DFT results

According to DFT-r2SCAN, Co-site Au (Au_Co) (9-fold site) in ZrCoZn (space group P31m, No. 157) (1 in every 9 substituted) (remark: doubtful) has a density of states within about 0.4 eV of the Fermi energy of 0.740 states/eV per atom. According to BLYP, Ta3WMo8 (space group Immm) (remark: doubtful: it includes the strain energy of another functional's geometry) has a formation energy of -0.1 eV atom⁻¹. At the PET-OMAD-S (machine-learned potential) level, NaTaN2 (space group I-42d, No. 122) shows a V/N of 16 Å³ per atom. According to DFT (LDA), TaW2SnS8 (space group Cm, No. 8) (remark: doubtful: it includes the strain energy of another functional's geometry) has a formation energy of -0.8 eV atom⁻¹. According to DFT-r2SCAN, the (110) surface of Mo2IrCo (space group P4/mmm) (7.6 Å film) has a work function of 4.6 eV. At the DFT-r2SCAN level, Te-site Sb (Sb_Te) (site 4 of 6) in Cd6HgSeTe6 (space group R3m, No. 160) (1 in every 18 substituted) (remark: doubtful: the moment doesn't fit the electron count, so bands are partly filled on this k-mesh) shows a net μ_spin per cell of 0.556 μ_B and a maximum spin magnetic moment on a single atom of 0.093 μ_B. At the DFT-PBEsol level, Pt substituting for Al in chalcopyrite AgAlS2 (space group I-42d) (1 in 10) shows a net μ_spin per cell of 2.998 μ_B and a maximum spin magnetic moment on a single atom of 0.915 μ_B. According to HISS, a (101)-oriented surface of Hf5Ru4Co (space group P4/mmm, No. 123) (9.4 Å thick film) (remark: doubtful: the k-mesh, or the interpolation on it, may be too coarse) has a work function of 3.5 eV. According to DFT-PBEsol, KNaTaNbS6 (space group P1, No. 1) has a GH of 14.74 GPa, a polycrystalline Young's modulus (Hill) of 38.79 GPa, a max. Γ phonon freq. (computed cell) of 450.9 cm-1, a formation energy referenced to the Cm phases of KNaNb2S6 and KNaTa2S6 of 0.373 meV per atom and a longitudinal sound speed in the polycrystalline material of 3.718 km/s. At the r2SCAN+D3(BJ) level, Cu2GeTe3 (space group Cmc21) shows a density of states within about 0.4 eV of the Fermi energy of 0.227 states/eV per atom. At the SevenNet-0 (machine-learned potential) level, ordered Mg1.5Zn0.5Au (space group P4/mmm, No. 123) shows a C44 of 24.65 GPa and an isotropic Poisson ratio (VRH) of 0.418. According to DFT-PBEsol, TaNb7Ru (space group Imm2, No. 44) has a V/N of 17 Å³ per atom. At the DFT-PBEsol level, Sn-site Sb (Sb_Sn) in Ba2ZnSn (space group P21/m, No. 11) (1 in every 8 substituted) shows a substitution energy E_sub of -0.7 eV. At the B3PW91 level, CaSnSeS (space group I-4m2, No. 119) shows a formation energy referenced to the P4/mmm phases of CaSnS2 and CaSnSe2 of 9.204 meV per atom. According to DFT-HSE06, a neutral S-site vacancy (V_S) (site 1 of 2) in K2CdSnS4 (space group C2, No. 5) (32-atom supercell, elemental reference states) has an energy of formation of 1.8 eV. According to DFT-r2SCAN, the (110) surface of MgMnAu2 (space group P4/mmm) (4.5 Å film) (remark: doubtful) has a density of states within about 0.2 eV of the Fermi energy of 0.485 states/eV per atom and a near-EF spin polarization of -23.92 %. According to DFT-HSE06, Pd8AuIn2 (space group Immm) has a density of states within about 0.4 eV of the Fermi energy of 0.309 states/eV per atom. According to HSE06+D3(BJ), 3R-niobium diselenide has a density of states within about 0.4 eV of the Fermi energy of 0.596 states/eV per atom. According to DFT-HSE06, O-site S (S_O) (site 2 of 2) in Ca3RuO6 (space group R-3, No. 148) (1 in every 24 substituted) (remark: doubtful: the cell isn't fully relaxed) has a theoretical widest band gap in the vicinity of the Fermi level of 1.124 eV, a theoretical energy of the lowest unoccupied state relative to the highest occupied state of 1.124 eV, a net μ_spin per cell of 8 μ_B and a maximum spin magnetic moment on a single atom of 1.813 μ_B. At the DFT-r2SCAN level, PdFeTe2 (space group P-3m1, No. 164) shows a net magnetic moment μ of 0.7 μ_B/atom. According to MACE-MPA-0 (machine-learned potential), a (110)-oriented surface of Ti5CrRh4 (space group P4/mmm, No. 123) (6.3 Å thick film) has a surface energy σ of 1.9 J m⁻². According to DFT (LDA), a (100)-oriented surface of AuAsO4 (space group I-4, No. 82) (6.0 Å thick film) (remark: doubtful: it includes the strain energy of another functional's geometry) has a surface energy σ of 0.4 J m⁻². At the HISS+SOC level, a (11-20)-oriented surface of InAl3P2Sb2 (space group P3m1, No. 156) (4.2 Å thick film) (remark: doubtful: it includes the strain energy of another functional's geometry) shows a surface energy σ of 0.5 J m⁻². According to OFR2, Sc2Hf2Co3 (space group R-3m) has a density of states within about 0.2 eV of the Fermi energy of 0.440 states/eV per atom. At the DFT-PBEsol level, a (0001)-oriented surface of WCuAl (space group P3112, No. 151) (4.2 Å thick film) shows a work function of 4.7 eV. According to DFT-PBEsol, a (110)-oriented surface of MgY2Ag (space group P4/mmm, No. 123) (5.2 Å thick film) has a surface energy σ of 1.1 J m⁻². According to HSE12, MgGeN2 (space group P21/c) has a theoretical minimum vertical band gap of 4.277 eV. In experiments on MgGeN2 (Pna21), the band gap is 4.28 eV (film, optical transmittance). At the DFT-HSE06 level, a (110)-oriented surface of Sc3ZnAl2 (space group P4/mmm, No. 123) (7.0 Å thick film) (remark: doubtful: the cells may differ in a second way, such as a distortion that only some of them made, so their differences needn't come from the stated change) shows a work function of 4.0 eV. At the BLYP level, thortveitite-type cobalt pyroarsenate shows a maximum spin magnetic moment on a single atom of 2.532 μ_B. At the DFT-r2SCAN level, a neutral Al-site vacancy (V_Al) (site 4 of 6) in RuCoCu2Al6 (space group P3m1, No. 156) (40-atom simulation cell) shows a mean outward displacement of first-shell atoms from the defect site of 0.000 Å and a largest displacement magnitude among host-lattice atoms of 0.124 Å. According to DFT-PBEsol, O-site N (N_O) (next to 1 Cd, 3 Na and 2 Sn) in Na2CdSnO4 (space group P2/m, No. 10) (1 in every 16 substituted) has a theoretical energy of the lowest unoccupied state relative to the highest occupied state of 0.402 eV. At the DFT-r2SCAN level, Cs2Mg2Zn6As5P (space group Fmm2, No. 42) shows an average distance between P and its 4 nearest neighbours of 2.597 Å.